First-principles data

Measurements on BaHo2CuO5 (Pnma) find a volume of 13.67 Å³/atom (diffraction).
Task: estimate the r2SCAN+D3 result for Ho-211 (BaHo2CuO5).
Answer: mean atomic volume 13 Å³/atom

In the lab, PdSe2 (Pbca) shows a volume of 21.20 Å³/atom (diffraction).
Task: estimate the HSEsol result for orthorhombic palladium diselenide.
Answer: mean atomic volume 22 Å³/atom

In the lab, Cs4Ge(P2Se6)2 (Pca21) shows a volume of 32.01 Å³/atom (293 K, diffraction).
Q: What does DFT (r2SCAN) give for Cs4Ge(P2Se6)2 in #29?
A: The mean atomic volume is 34 Å³/atom.

Experiment gives KMnF3 (Pm-3m) a volume of 14.68 Å³/atom (240 K, diffraction).
Q: What does rev-vdW-DF2 give for cubic potassium trifluoromanganate?
A: The mean atomic volume is 15 Å³/atom.

Experiment gives CoCr2O4 (Fd-3m) a volume of 10.34 Å³/atom (diffraction).
Q: What does revTPSS give for cobalt(II) chromite spinel?
A: The mean atomic volume is 10 Å³/atom.

In the lab, SrMg3SiN4 (I41/a) shows a volume of 12.40 Å³/atom (293 K, diffraction).
Q: What does PBE+D3 give for SrMg3SiN4 in #88?
A: The mean atomic volume is 12 Å³/atom.

Q: What does hybrid DFT (HSE06) give for 1T-zirconium(IV) selenide?
A: The mean atomic volume is 28 Å³/atom.

Experimentally, DyVO4 (I41/amd) has a volume of 13.34 Å³/atom (diffraction).
Task: estimate the B3LYP result for zircon-type dysprosium orthovanadate.
Answer: mean atomic volume 14 Å³/atom

Q: What does optB86b-vdW give for Na2Ti2As2O in #139?
A: The mean atomic volume is 18 Å³/atom.

Measurements on HfNiSn (F-43m) find a volume of 18.77 Å³/atom (diffraction).
Task: estimate the r2SCAN0 result for half-Heusler hafnium nickel stannide in #216.
Answer: mean atomic volume 18 Å³/atom

Task: estimate the MACE-MPA-0 (a learned potential that was trained on PBE), at its own relaxed structure and not DFT's result for Sc2Al in #194.
Answer: mean atomic volume 21 Å³/atom

Experiment gives Cu3PS4 (Pmn21) a volume of 17.52 Å³/atom (diffraction).
Q: What does HSEsol give for enargite-type copper(I) tetrathiophosphate?
A: The mean atomic volume is 17 Å³/atom.

In experiments on PbO2 (P42/mnm), the volume is 13.88 Å³/atom (diffraction).
Task: estimate the DFT (LDA) result for beta-plumbic oxide in #136.
Answer: mean atomic volume 14 Å³/atom

Experimentally, Na2In2SiS6 (Cc) has a volume of 24.43 Å³/atom (293 K, diffraction).
Q: What does HSE06+D3 give for Na2In2SiS6 in #9?
A: The mean atomic volume is 23 Å³/atom.

Q: What does r2SCAN+D3 give for GdAl2 in Fd-3m?
A: The mean atomic volume is 20 Å³/atom.

Experiment gives BaFeF4 (Cmc21) a volume of 15.33 Å³/atom (diffraction).
Task: estimate the PBE0 result for BaFeF4 in #36.
Answer: mean atomic volume 16 Å³/atom

As measured, RbBr (Fm-3m) has a volume of 40.65 Å³/atom (diffraction).
Q: What does DFT-PBE give for rock-salt RbBr in Fm-3m?
A: The mean atomic volume is 43 Å³/atom.

As measured, MgO (Fm-3m) has a volume of 9.35 Å³/atom (300 K, diffraction).
Q: What does PET-OMat (a learned potential that was trained on PBE), at its own relaxed structure and not DFT's give for MgO (magnesium monoxide) in #225?
A: The mean atomic volume is 10 Å³/atom.

In experiments on Na2Te (Fm-3m), the volume is 32.42 Å³/atom (diffraction).
Task: estimate the SCAN result for antifluorite disodium telluride.
Answer: mean atomic volume 32 Å³/atom

As measured, Ni3S4 (Fd-3m) has a volume of 15.10 Å³/atom (diffraction).
Q: What does optB88-vdW give for Ni3S4 in Fd-3m?
A: The mean atomic volume is 15 Å³/atom.

When PbVO2(SeO3)F (Pbca) is measured, the volume is 14.46 Å³/atom (293 K, diffraction).
Q: What does r2SCAN+rVV10 give for PbVO2(SeO3)F in #61?
A: The mean atomic volume is 14 Å³/atom.

When PdGa (P213) is measured, the volume is 14.68 Å³/atom (295 K, diffraction).
Task: estimate the AM05 result for PdGa in P213.
Answer: mean atomic volume 14 Å³/atom

Experimentally, LiGaS2 (Pna21) has a volume of 20.01 Å³/atom (diffraction).
Q: What does r2SCAN0 give for beta-NaFeO2-type lithium gallium disulfide?
A: The mean atomic volume is 20 Å³/atom.

Task: estimate the HSEsol result for YNiC2 in #38.
Answer: mean atomic volume 12 Å³/atom

Q: What does vdW-DF2 give for B20 PtAl in P213?
A: The mean atomic volume is 16 Å³/atom.

When Sn2S3 (Pnma) is measured, the volume is 23.28 Å³/atom (diffraction).
Task: estimate the B3LYP result for ottemannite ditin trisulfide (remark: it relaxed far from the starting structure).
Answer: mean atomic volume 29 Å³/atom

In experiments on Ba6BiB3S12 (P21/c), the volume is 25.68 Å³/atom (293 K, diffraction).
Task: estimate the BEEF-vdW result for Ba6BiB3S12 in #14.
Answer: mean atomic volume 27 Å³/atom

Experiment gives NaSbS2 (P-1) a volume of 23.95 Å³/atom (diffraction).
Q: What does optB86b-vdW give for α-sodium metathioantimonite?
A: The mean atomic volume is 24 Å³/atom.

When NaVO3 (Cc) is measured, the volume is 13.74 Å³/atom (diffraction).
Q: What does SCAN give for alpha-sodium vanadium trioxide?
A: The mean atomic volume is 14 Å³/atom.

In the lab, Cs2Sb (Pnma) shows a volume of 46.27 Å³/atom (diffraction).
Task: estimate the LAK result for Cs2Sb in Pnma.
Answer: mean atomic volume 51 Å³/atom

In experiments on CsAu (Pm-3m), the volume is 38.71 Å³/atom (diffraction).
Task: estimate the LAK result for CsCl-type caesium auride.
Answer: mean atomic volume 42 Å³/atom

Experiment gives BiSCl (Pnma) a volume of 25.33 Å³/atom (diffraction).
Q: What does revPBE give for demicheleite-(Cl) (BiSCl) in Pnma (remark: it relaxed far from the starting structure)?
A: The mean atomic volume is 37 Å³/atom.